Relaxed structures from a DFT study of Bi on S's site in Sb2S3 (Pnma)

They can include metastable forms and reference structures, such as a clean host or a free molecule. Learned potentials proposed many of the starting structures, and made any amorphous part.

A periodic cell (BiS71Sb48, charge +7), relaxed in r2SCAN+rVV10:
120
Lattice="0 11.4668 -11.2231 0 -11.4668 -11.2231 -11.522 0 -11.2231" pbc="T T T"
Sb -11.447 3.07 -29.964
Sb -9.551 -1.193 -28.087
S -7.578 1.495 -26.954
S -7.773 -2.272 -26.338
Sb -9.333 2.617 -25.551
S -9.567 6.2 -25.582
S -9.728 -5.14 -25.543
S -9.756 0.483 -24.374
S -5.683 0.51 -24.252
Sb -5.797 -3.162 -24.162
Sb -9.684 -3.113 -23.931
S -7.765 3.404 -23.727
S -11.509 -8.014 -23.425
S -11.477 3.581 -23.416
S -7.755 -4.221 -22.818
S -11.473 7.229 -22.675
Sb -3.835 1.12 -22.552
Sb -11.478 -10.324 -22.496
Sb -7.65 1.202 -22.497
Sb -9.592 -6.9 -21.741
Sb -5.641 4.593 -21.667
S -1.961 -1.562 -21.472
S -9.668 -1.416 -21.465
S -5.796 -1.391 -21.363
Sb -9.521 4.721 -21.406
S -9.621 10.135 -21.308
S -5.896 2.256 -20.867
S -9.592 2.32 -20.846
S -9.579 -9.148 -20.7
S -1.897 2.302 -20.67
Sb -3.961 -2.737 -20.259
Sb -11.461 8.793 -20.28
Sb -7.734 -2.536 -20.214
Sb -7.681 8.986 -20.156
S -11.517 -6.26 -19.944
S -7.665 -6.268 -19.875
S -3.883 5.164 -19.938
S -3.878 -6.26 -19.752
S -7.643 5.233 -19.815
S -11.438 5.207 -19.73
S -3.739 -0.675 -18.646
S -7.766 -0.568 -18.616
S -0.251 -0.567 -18.557
S -7.615 10.946 -18.56
Sb -3.925 3.062 -18.501
Sb -7.653 -8.347 -18.316
Sb -11.476 3.002 -18.258
Sb -7.705 3.143 -18.309
S -1.956 -3.91 -18.202
S -5.794 -3.549 -17.916
S -9.625 8.047 -17.893
S -9.6 -3.52 -17.826
S -5.781 7.989 -17.805
S -9.605 -7.308 -17.203
Sb -1.967 -1.776 -17.234
S -1.967 3.945 -17.21
S -1.881 -7.298 -17.127
S -5.713 -7.226 -17.089
S -9.607 4.255 -17.076
S -5.771 4.25 -17.142
Sb -5.829 -1.277 -16.942
Sb -9.652 -1.218 -16.832
Sb -5.693 10.291 -16.812
Sb -11.389 -4.611 -16.289
Sb -4.031 6.883 -16.233
Sb -3.883 -4.712 -16.093
Sb -7.618 -4.632 -16.084
Sb -7.81 6.91 -16.103
Sb -0.044 -4.684 -16.04
S -4.153 1.251 -15.982
S -3.764 -10.082 -15.83
S -11.483 1.4 -15.808
S -7.691 1.442 -15.767
Bi -1.709 1.575 -15.527
S -3.68 -2.279 -15.362
S -0.238 -2.242 -15.337
S -7.651 -2.348 -15.102
S -3.831 9.06 -15.089
Sb -1.874 -8.952 -14.573
Sb -5.625 -8.896 -14.542
Sb -9.591 2.551 -14.49
Sb -5.825 2.587 -14.538
S -5.867 6.256 -14.372
S -1.94 -5.258 -14.323
S -5.679 -5.164 -14.313
S -1.907 6.207 -14.233
Sb -1.853 3.897 -13.681
S -1.914 0.501 -13.069
S -1.886 -10.969 -13.014
Sb -9.559 -3.191 -12.971
S -9.594 0.514 -12.997
S -5.73 0.569 -12.99
Sb -1.946 -3.235 -12.723
Sb -5.717 -3.118 -12.724
Sb -1.924 8.422 -12.479
S -3.813 3.561 -12.279
S -3.806 -8.017 -12.2
S -7.666 3.473 -12.25
S -7.635 -4.203 -11.586
S -3.849 -4.333 -11.493
S -0.042 -4.331 -11.499
S -3.911 7.198 -11.528
Sb -0.012 1.146 -11.365
Sb -7.609 1.196 -11.272
Sb -3.802 1.194 -11.273
Sb -1.875 -6.944 -10.534
Sb -5.837 4.677 -10.283
S -1.937 -1.451 -10.196
S -5.729 -1.4 -10.213
Sb -1.905 4.687 -10.068
S -5.674 2.309 -9.591
S -1.902 2.324 -9.433
Sb -0.038 -2.554 -8.931
Sb -3.84 -2.548 -8.925
S -3.833 -0.561 -7.359
S -0.003 -0.565 -7.368
Sb -3.829 3.035 -7.091
S -1.928 -3.518 -6.665
Sb -1.906 -1.263 -5.63
S -0.018 -2.443 -3.899

A periodic cell (BiS71Sb48, charge +1), relaxed in r2SCAN+rVV10:
120
Lattice="0 11.4668 -11.2231 0 -11.4668 -11.2231 -11.522 0 -11.2231" pbc="T T T"
S -11.493 -0.535 -29.815
Sb -9.54 -1.303 -28.146
Sb -11.513 -4.615 -27.292
S -7.542 1.46 -26.983
Bi -11.199 1.12 -26.6
S -11.502 -2.349 -26.323
S -7.671 -2.323 -26.294
Sb -9.196 3.21 -26.251
S -9.591 -5.239 -25.527
S -9.613 6.335 -25.534
S -10.027 0.375 -24.398
S -5.669 0.555 -24.226
Sb -9.611 -3.181 -24.043
Sb -5.771 -3.178 -24.025
S -7.655 3.491 -23.407
S -7.671 7.186 -22.758
S -11.515 -4.289 -22.743
S -7.681 -4.263 -22.747
S -11.513 7.203 -22.736
Sb -3.815 1.103 -22.589
Sb -11.483 -10.272 -22.44
Sb -7.602 1.292 -22.337
Sb -9.59 -6.858 -21.69
Sb -9.598 4.564 -21.691
Sb -5.804 4.569 -21.683
S -9.602 -1.417 -21.4
S -5.756 -1.403 -21.391
S -1.909 -1.441 -21.38
S -9.583 10.013 -21.388
S -5.806 2.225 -20.752
S -9.552 2.293 -20.705
S -9.633 -9.097 -20.612
S -1.864 2.34 -20.527
Sb -11.505 -2.522 -20.135
Sb -7.68 -2.508 -20.143
Sb -3.838 -2.525 -20.13
Sb -11.51 8.91 -20.139
Sb -7.655 8.895 -20.143
S -7.71 -6.166 -19.881
S -3.83 -6.164 -19.859
S -3.906 5.142 -19.866
S -11.47 5.214 -19.905
S -7.657 5.204 -19.915
Sb -0.066 3.142 -18.66
S -11.517 -0.51 -18.595
S -7.67 -0.497 -18.597
S -3.819 -0.512 -18.588
S -7.658 10.924 -18.622
Sb -7.563 -8.236 -18.51
Sb -11.489 3.188 -18.408
Sb -7.676 3.193 -18.37
Sb -3.868 3.148 -18.28
S -1.91 -3.477 -17.86
S -9.579 7.901 -17.887
S -9.587 -3.415 -17.827
S -5.759 -3.426 -17.826
S -5.748 8.006 -17.828
S -9.561 -7.09 -17.211
S -5.728 -7.158 -17.112
S -1.857 -7.185 -17.124
S -1.94 4.156 -17.086
S -9.567 4.275 -17.104
S -5.787 4.297 -17.06
Sb -1.939 -1.23 -16.869
Sb -5.725 10.275 -16.864
Sb -5.758 -1.16 -16.838
Sb -9.591 -1.149 -16.848
Sb -3.852 -4.57 -16.073
Sb -11.514 -4.529 -16.07
Sb -7.668 -4.516 -16.083
Sb -3.826 6.901 -16.068
Sb -7.657 6.869 -16.038
S -3.749 -10.034 -15.794
S -11.474 1.435 -15.746
S -7.682 1.433 -15.719
S -3.874 1.44 -15.687
S -7.665 -2.256 -15.076
S -3.826 -2.292 -15.104
S -3.831 9.171 -15.087
Sb -5.641 -8.882 -14.6
Sb -1.862 -8.892 -14.544
Sb -9.588 2.577 -14.488
Sb -5.783 2.565 -14.493
Sb -2.038 2.684 -14.396
S -5.752 -5.198 -14.316
S -1.921 -5.229 -14.32
S -5.733 6.251 -14.293
S -1.898 6.267 -14.308
S -1.855 -10.936 -13.005
S -9.58 0.547 -12.936
S -5.777 0.566 -12.897
S -2.073 0.602 -12.884
Sb -5.738 -3.19 -12.784
Sb -1.903 -3.217 -12.789
Sb -9.6 -3.134 -12.754
Sb -1.928 8.285 -12.786
S -0.001 -7.998 -12.161
S -0.043 3.467 -12.163
S -3.76 -8.018 -12.142
S -7.698 3.495 -12.134
S -3.905 3.5 -12.059
S -3.824 -4.309 -11.521
S -3.845 7.2 -11.515
Sb -0.039 1.122 -11.321
Sb -7.66 1.201 -11.225
Sb -3.856 1.23 -11.084
Sb -1.996 -6.892 -10.395
Sb -1.863 4.59 -10.448
Sb -5.705 4.689 -10.371
S -5.745 -1.461 -10.171
S -1.923 -1.443 -10.163
S -1.945 2.366 -9.37
S -5.807 2.419 -9.339
Sb -3.826 -2.562 -8.897
S -0.007 -6.194 -8.632
S -3.847 -0.529 -7.384
Sb -3.79 3.228 -7.216
S -1.916 -3.431 -6.609
Sb -1.901 -1.17 -5.622
S -0.003 -2.259 -3.871

A periodic cell (BiS35Sb24, charge +1), relaxed in r2SCAN+rVV10 with forces of up to 0.15 eV/Å left:
60
Lattice="0 0 -11.2231 0 -11.4668 0 -11.522 0 0" pbc="T T T"
Sb -11.48 -10.227 -11.213
Sb -3.89 -10.31 -11.1
Sb -9.51 -6.825 -10.52
Sb -1.936 -6.871 -10.416
Sb -5.743 -6.86 -10.28
S -1.97 -1.487 -10.213
S -9.619 -1.437 -10.229
S -5.805 -1.449 -10.212
S -9.55 -9.096 -9.525
S -1.863 -9.145 -9.393
S -5.728 -9.141 -9.25
Sb -7.717 -2.553 -8.971
Sb -3.875 -2.589 -8.969
Sb -0.025 -2.58 -8.967
S -11.499 -6.111 -8.746
S -7.691 -6.22 -8.638
S -3.707 -6.274 -8.498
Sb -11.249 -8.225 -7.507
S -0.021 -0.568 -7.467
S -3.869 -0.563 -7.428
S -7.703 -0.546 -7.405
Sb -3.828 -8.436 -7.245
Sb -7.636 -8.288 -7.116
S -1.931 -3.508 -6.733
S -9.622 -3.465 -6.647
S -5.766 -3.474 -6.639
S -5.706 -7.244 -5.892
S -9.517 -7.091 -5.949
S -1.538 -7.68 -5.774
Sb -1.963 -1.27 -5.745
Sb -9.584 -1.203 -5.698
Sb -5.774 -1.214 -5.636
Sb -7.699 -4.555 -4.918
Sb -3.885 -4.61 -4.9
Bi -0.302 -9.909 -4.803
Sb -0.007 -4.585 -4.848
S -7.732 -10 -4.57
S -3.934 -10.048 -4.45
S -7.705 -2.278 -3.927
S -3.846 -2.337 -3.94
S -0.033 -2.316 -3.881
Sb -5.835 -8.889 -3.376
Sb -9.53 -8.687 -3.319
S -9.605 -5.178 -3.136
S -5.764 -5.209 -3.149
S -1.934 -5.247 -3.124
Sb -2.237 -8.842 -2.948
S -9.598 -10.797 -1.822
S -5.776 -10.9 -1.726
S -1.987 -10.932 -1.627
Sb -9.6 -3.158 -1.607
Sb -5.742 -3.211 -1.593
Sb -1.919 -3.228 -1.619
S -0.023 -7.964 -0.982
S -7.546 -7.92 -0.856
S -3.927 -8.022 -0.798
S -11.497 -4.291 -0.363
S -7.667 -4.304 -0.349
S -3.843 -4.339 -0.33
Sb -7.675 -10.272 -0.081

A periodic cell (BiS35Sb24, charge +3), relaxed in r2SCAN+rVV10:
60
Lattice="0 0 -11.2231 0 -11.4668 0 -11.522 0 0" pbc="T T T"
Sb -3.999 -10.174 -11.172
Sb -0.061 -10.153 -11.102
Sb -1.988 -6.821 -10.495
Sb -9.619 -6.781 -10.352
Sb -5.722 -6.719 -10.341
S -9.599 -1.394 -10.264
S -1.939 -1.412 -10.259
S -5.78 -1.362 -10.196
S -5.883 -9.216 -9.616
S -9.613 -9.133 -9.505
S -1.921 -9.108 -9.474
Sb -0.001 -2.522 -9.052
Sb -3.831 -2.558 -9.042
Sb -7.698 -2.54 -9.022
S -3.894 -6.291 -8.665
S -0.008 -6.21 -8.671
S -7.68 -6.296 -8.613
S -11.519 -0.539 -7.444
S -7.703 -0.541 -7.378
S -3.812 -0.546 -7.42
Sb -11.514 -8.289 -7.334
Sb -3.863 -8.392 -7.023
Sb -7.7 -8.34 -6.996
S -1.861 -3.576 -6.689
S -9.611 -3.537 -6.649
S -5.739 -3.453 -6.631
S -9.662 -7.258 -5.903
S -5.735 -7.15 -5.884
S -1.924 -7.247 -5.949
Sb -9.533 -1.269 -5.754
Sb -1.983 -1.301 -5.843
Sb -5.754 -1.215 -5.597
Sb -11.457 -4.715 -4.888
Sb -7.602 -4.581 -4.928
Sb -3.814 -4.59 -4.899
S -3.808 -9.943 -4.602
S -7.673 -9.806 -4.459
S -7.675 -2.304 -3.934
S -3.797 -2.304 -3.94
Bi -0.18 -11.033 -3.781
S -11.486 -2.505 -3.82
Sb -5.682 -8.788 -3.341
Sb -1.966 -8.66 -3.321
S -9.516 -5.288 -3.123
S -1.925 -5.277 -3.124
S -5.733 -5.186 -3.131
Sb -9.414 -8.556 -2.958
S -9.745 -10.855 -1.948
S -1.959 -10.848 -1.867
S -5.742 -10.851 -1.773
Sb -1.873 -3.232 -1.669
Sb -9.578 -3.239 -1.629
Sb -5.738 -3.188 -1.605
S -7.731 -7.952 -1.132
S -0.026 -7.929 -0.969
S -3.88 -7.903 -0.895
S -11.488 -4.296 -0.335
S -7.619 -4.28 -0.298
S -3.842 -4.276 -0.306
Sb -7.614 -10.216 -0.048

A periodic cell (BiS35Sb24, charge +3), relaxed in r2SCAN+rVV10 with forces of up to 0.14 eV/Å left:
60
Lattice="0 0 -11.2231 0 -11.4668 0 -11.522 0 0" pbc="T T T"
Sb -4.009 -10.149 -11.201
Sb -9.237 -6.731 -10.426
S -5.836 -1.374 -10.266
S -2.014 -1.372 -10.285
S -9.681 -1.328 -10.271
Sb -5.59 -6.74 -10.021
Sb -1.883 -6.69 -9.964
S -9.597 -9.065 -9.606
S -5.586 -9.224 -9.438
S -1.813 -9.084 -9.355
Sb -3.91 -2.538 -9.059
Sb -0.078 -2.468 -9.052
Sb -7.77 -2.477 -9.049
S -7.575 -6.288 -8.521
S -11.505 -6.189 -8.395
S -3.736 -6.301 -8.265
Sb -11.347 -8.498 -7.575
S -3.934 -0.531 -7.452
S -7.758 -0.541 -7.409
S -0.083 -0.495 -7.437
Sb -7.628 -8.502 -6.92
Sb -3.782 -8.756 -6.779
S -1.985 -3.519 -6.754
S -9.678 -3.487 -6.671
S -5.813 -3.484 -6.662
S -9.516 -7.294 -5.927
S -5.716 -7.279 -5.86
Sb -2.056 -1.281 -5.779
Sb -9.622 -1.228 -5.721
S -1.506 -8.109 -5.582
Sb -5.799 -1.203 -5.647
Sb -3.995 -4.559 -5.012
Sb -7.763 -4.578 -4.894
Sb -0.04 -4.564 -4.946
S -7.787 -10.016 -4.565
Bi -0.283 -10.29 -4.451
S -4.08 -10.063 -4.528
S -3.904 -2.324 -3.966
S -7.763 -2.287 -3.939
S -0.097 -2.32 -3.934
Sb -5.848 -8.818 -3.439
Sb -9.556 -8.593 -3.365
S -9.679 -5.171 -3.155
S -5.817 -5.199 -3.171
S -1.972 -5.192 -3.108
Sb -2.033 -7.963 -2.535
S -1.634 -10.587 -2.22
S -9.524 -10.72 -1.815
S -5.793 -10.815 -1.736
Sb -5.793 -3.199 -1.648
Sb -9.669 -3.141 -1.642
Sb -1.954 -3.175 -1.547
S -0.005 -7.758 -1.05
S -3.905 -7.838 -0.908
S -7.532 -7.805 -0.807
S -7.732 -4.246 -0.352
S -3.891 -4.282 -0.312
S -0.025 -4.239 -0.303
Sb -11.452 -10.131 -0.185
Sb -7.672 -10.187 -0.042

A periodic cell (BiS35Sb24, charge +5), relaxed in r2SCAN+rVV10 with forces of up to 0.12 eV/Å left:
60
Lattice="0 0 -11.2231 0 -11.4668 0 -11.522 0 0" pbc="T T T"
Sb -0.004 -10.188 -10.973
Sb -9.62 -6.819 -10.433
Sb -1.888 -6.819 -10.429
S -9.595 -1.444 -10.281
S -1.964 -1.44 -10.285
Sb -5.761 -6.673 -10.236
S -5.782 -1.373 -10.205
S -5.766 -9.222 -9.707
S -9.563 -9.143 -9.501
S -1.961 -9.134 -9.486
Sb -0.012 -2.549 -9.057
Sb -7.693 -2.576 -9.046
Sb -3.845 -2.568 -9.049
S -11.517 -6.22 -8.71
S -7.646 -6.28 -8.634
S -3.885 -6.271 -8.635
S -3.844 -0.496 -7.455
S -0.009 -0.496 -7.544
S -7.679 -0.503 -7.445
Sb -11.515 -8.294 -7.314
Sb -7.681 -8.342 -6.964
Sb -3.816 -8.338 -6.98
S -9.66 -3.52 -6.673
S -1.842 -3.528 -6.663
S -5.752 -3.43 -6.617
Sb -2.033 -1.214 -5.96
S -9.665 -7.207 -5.943
S -1.841 -7.219 -5.94
S -5.742 -7.13 -5.857
Sb -9.475 -1.221 -5.941
Sb -5.759 -1.232 -5.506
Sb -11.507 -4.707 -4.925
Sb -7.635 -4.556 -4.91
Sb -3.864 -4.555 -4.909
S -7.735 -9.846 -4.518
S -3.83 -9.84 -4.514
S -7.721 -2.258 -3.959
S -3.804 -2.268 -3.946
Bi -0.001 -11.421 -3.755
S -0.002 -2.471 -3.53
Sb -5.782 -8.763 -3.356
S -9.565 -5.252 -3.138
S -1.934 -5.253 -3.136
S -5.759 -5.175 -3.144
Sb -9.432 -8.671 -2.974
Sb -2.121 -8.684 -2.981
S -9.686 -10.966 -1.893
S -1.851 -10.97 -1.894
S -5.768 -10.894 -1.826
Sb -1.941 -3.255 -1.558
Sb -5.749 -3.198 -1.588
Sb -9.548 -3.257 -1.548
S -7.799 -8.031 -1.198
S -3.733 -8.035 -1.189
S -0.005 -7.975 -0.901
S -11.498 -4.318 -0.306
S -7.58 -4.335 -0.252
S -3.91 -4.329 -0.262
Sb -7.557 -10.295 -0.047
Sb -3.974 -10.29 -0.038

A periodic cell (BiS71Sb48, charge +5), relaxed in r2SCAN+rVV10:
120
Lattice="0 11.4668 -11.2231 0 -11.4668 -11.2231 -11.522 0 -11.2231" pbc="T T T"
Sb -9.434 -1.172 -28.366
Sb -11.507 -4.624 -27.311
S -7.568 1.611 -26.93
S -7.73 -2.234 -26.394
Bi -11.513 0.141 -26.182
S -9.618 -5.189 -25.564
S -9.56 6.215 -25.567
Sb -9.303 2.724 -25.424
S -9.65 0.451 -24.375
S -5.637 0.562 -24.235
Sb -5.801 -3.197 -24.025
Sb -9.578 -3.204 -23.949
S -7.721 3.395 -23.626
S -7.646 -4.35 -22.721
S -7.665 7.208 -22.747
Sb -3.719 1.158 -22.518
Sb -7.411 1.163 -22.43
Sb -9.606 -6.891 -21.729
Sb -9.645 4.642 -21.593
Sb -5.668 4.651 -21.582
S -1.951 -1.45 -21.486
S -9.589 10.023 -21.486
S -9.609 -1.444 -21.42
S -5.825 -1.389 -21.419
S -5.844 2.257 -20.783
S -9.614 -9.139 -20.667
S -9.596 2.301 -20.725
S -1.914 2.334 -20.654
Sb -3.874 -2.546 -20.27
Sb -7.658 8.92 -20.287
Sb -7.713 -2.536 -20.118
S -7.606 -6.308 -19.889
S -3.838 -6.247 -19.903
S -7.707 5.235 -19.901
S -3.921 5.167 -19.879
S -0.014 -0.462 -18.751
S -3.885 -0.472 -18.701
S -7.661 10.996 -18.698
S -7.73 -0.518 -18.597
Sb -0.004 3.199 -18.586
Sb -7.656 -8.341 -18.251
Sb -7.728 3.227 -18.341
Sb -3.876 3.124 -18.242
S -1.892 -3.451 -17.918
S -9.652 8.012 -17.908
S -9.622 -3.47 -17.844
S -5.765 -3.424 -17.846
S -5.769 8.048 -17.85
S -9.591 -7.252 -17.166
Sb -2.087 -1.163 -17.159
S -1.936 4.215 -17.165
S -5.711 -7.146 -17.098
S -1.88 -7.129 -17.135
S -9.675 4.344 -17.131
S -5.83 4.326 -17.099
Sb -9.636 -1.184 -16.895
Sb -5.857 -1.207 -16.778
Sb -5.671 10.27 -16.791
Sb -7.677 -4.57 -16.131
Sb -3.863 -4.528 -16.079
Sb -7.655 6.941 -16.089
Sb -3.851 6.901 -16.134
S -3.754 -10.013 -15.808
S -7.793 1.464 -15.81
S -3.969 1.618 -15.718
S -3.816 -2.241 -15.156
S -7.678 -2.297 -15.12
S -3.86 9.173 -15.124
S -0.051 -2.392 -14.764
Sb -1.892 -8.879 -14.526
Sb -5.588 -8.824 -14.539
Sb -9.658 2.586 -14.518
Sb -5.954 2.647 -14.544
S -5.794 6.278 -14.355
S -5.745 -5.2 -14.35
S -1.913 -5.198 -14.336
S -1.977 6.216 -14.347
Sb -2.228 2.719 -14.211
S -1.875 0.448 -13.16
S -1.866 -10.909 -13.001
S -9.689 0.549 -13.01
S -5.903 0.554 -13.032
Sb -9.62 -3.217 -12.845
Sb -5.746 -3.206 -12.811
Sb -1.933 8.251 -12.846
Sb -1.974 -3.216 -12.733
S -3.817 3.384 -12.414
S -3.795 -7.991 -12.174
S -7.751 3.462 -12.199
S -0.012 3.458 -12.179
S -0.01 -7.98 -12.143
S -0.014 7.168 -11.563
S -3.914 -4.358 -11.489
S -0.006 -4.288 -11.511
S -3.888 7.202 -11.533
Sb -7.83 1.149 -11.31
Sb -4.13 1.149 -11.231
Sb -0.013 -10.266 -11.14
Sb -0.011 1.312 -10.958
Sb -1.911 -6.884 -10.487
Sb -1.871 4.632 -10.389
Sb -5.831 4.641 -10.343
S -5.712 -1.382 -10.198
S -1.925 -1.442 -10.193
S -5.693 2.242 -9.575
S -1.949 2.297 -9.509
Sb -0.003 -2.558 -8.96
Sb -0.008 8.936 -8.995
Sb -3.816 -2.535 -8.897
S 0 -6.212 -8.703
S -0.011 5.216 -8.686
S -3.806 -0.517 -7.375
S -0.006 -0.525 -7.42
Sb -0.011 3.117 -7.082
Sb -3.814 3.213 -7.113
S -1.913 -3.469 -6.622
Sb -1.892 -1.186 -5.668
Sb -0.004 -4.602 -4.873
S -0.017 1.466 -4.594
S -0.01 -2.363 -3.852

A periodic cell (BiS35Sb24, charge +5), relaxed in r2SCAN+rVV10 with forces of up to 0.14 eV/Å left:
60
Lattice="0 0 -11.2231 0 -11.4668 0 -11.522 0 0" pbc="T T T"
Sb -9.5 -6.769 -10.456
Sb -2.019 -6.777 -10.467
Sb -5.771 -6.794 -10.061
S -5.789 -1.446 -10.135
S -1.901 -1.358 -10.145
S -9.665 -1.349 -10.101
S -5.762 -9.257 -9.587
S -9.538 -9.143 -9.634
S -1.988 -9.142 -9.624
Sb -0.018 -2.811 -9.422
S -0.018 -6.088 -8.886
Sb -7.738 -2.53 -8.857
Sb -3.817 -2.517 -8.885
S -3.803 -6.356 -8.524
S -7.738 -6.349 -8.519
Sb -11.518 -8.442 -8.051
S -7.705 -0.526 -7.296
S -3.831 -0.518 -7.308
Sb -7.719 -8.588 -6.973
Sb -3.821 -8.614 -7.003
S -11.437 -11.113 -6.867
S -9.661 -3.359 -6.592
S -5.752 -3.447 -6.608
S -1.838 -3.361 -6.601
S -1.667 -7.62 -6.051
S -9.846 -7.511 -6.06
S -5.753 -7.31 -5.932
Sb -5.769 -1.151 -5.672
Sb -9.473 -1.224 -5.4
Sb -2.059 -1.237 -5.409
Bi -11.471 -9.42 -4.994
Sb -11.503 -4.553 -4.938
Sb -7.641 -4.607 -4.9
Sb -3.821 -4.612 -4.901
S -7.767 -9.938 -4.522
S -3.838 -9.93 -4.496
S -11.519 -2.368 -3.771
S -7.638 -2.366 -3.83
S -3.847 -2.361 -3.837
Sb -5.806 -8.821 -3.46
S -5.734 -5.217 -3.166
S -9.575 -5.259 -3.118
S -1.924 -5.253 -3.117
Sb -2.213 -8.638 -2.8
Sb -9.365 -8.641 -2.74
S -5.788 -10.98 -1.866
S -9.621 -10.926 -1.863
S -1.887 -10.915 -1.906
Sb -9.494 -3.213 -1.696
Sb -2.003 -3.2 -1.69
Sb -5.75 -3.274 -1.483
S -7.625 -8.058 -1.073
S -3.915 -8.093 -1.094
S -0.004 -7.997 -1.047
S -11.503 -4.248 -0.368
S -7.667 -4.337 -0.267
S -3.814 -4.324 -0.256
Sb -7.571 -10.419 -0.062
Sb -3.98 -10.432 -0.117
Sb -0.013 -10.34 -0.115

A periodic cell (BiS35Sb24, charge +5), relaxed in r2SCAN+rVV10 with forces of up to 0.18 eV/Å left:
60
Lattice="0 0 -11.2231 0 -11.4668 0 -11.522 0 0" pbc="T T T"
Sb -1.994 -6.758 -10.631
Sb -9.486 -6.725 -10.631
Sb -5.749 -6.734 -10.22
S -5.793 -1.376 -10.091
S -9.602 -1.287 -10.084
S -1.976 -1.292 -10.112
S -5.729 -9.198 -9.74
S -9.606 -9.076 -9.59
S -1.92 -9.088 -9.559
Sb -0.024 -2.473 -9.081
S -0.008 -6.072 -8.953
Sb -7.718 -2.469 -8.804
Sb -3.847 -2.46 -8.825
S -7.677 -6.32 -8.648
S -3.83 -6.325 -8.64
Sb -11.503 -8.321 -8.149
S -7.689 -0.528 -7.191
S -3.864 -0.519 -7.202
Sb -7.675 -8.468 -7.094
Sb -3.794 -8.485 -7.116
S -0.026 -0.407 -7.11
S -9.613 -3.479 -6.509
S -5.762 -3.505 -6.466
S -1.919 -3.468 -6.5
S -9.706 -7.364 -6.101
S -1.769 -7.434 -6.054
S -5.731 -7.241 -5.938
Bi -11.458 -9.401 -5.51
Sb -1.966 -1.251 -5.463
Sb -5.779 -1.222 -5.504
Sb -9.59 -1.276 -5.448
Sb -7.677 -4.624 -4.784
Sb -3.835 -4.616 -4.79
Sb -0.002 -4.644 -4.763
S -7.733 -9.902 -4.529
S -3.842 -9.906 -4.5
S -7.695 -2.398 -3.713
S -3.848 -2.403 -3.698
S -0.006 -2.399 -3.741
Sb -5.783 -8.69 -3.559
S -9.631 -5.294 -2.97
S -5.765 -5.292 -3.034
S -1.889 -5.3 -2.973
Sb -9.437 -8.778 -2.914
Sb -2.099 -8.799 -2.938
S -9.648 -11.005 -1.893
S -5.787 -10.964 -1.883
S -1.865 -11.027 -1.908
Sb -9.548 -3.215 -1.56
Sb -1.968 -3.218 -1.568
Sb -5.755 -3.286 -1.528
S -7.752 -8.062 -1.191
S -3.747 -8.117 -1.204
S -0.004 -8.019 -1.046
Sb -3.965 -10.457 -0.187
Sb -11.518 -10.377 -0.154
S -7.699 -4.294 -0.179
S -3.812 -4.294 -0.188
Sb -7.54 -10.415 -0.143
S -11.511 -4.162 -0.113
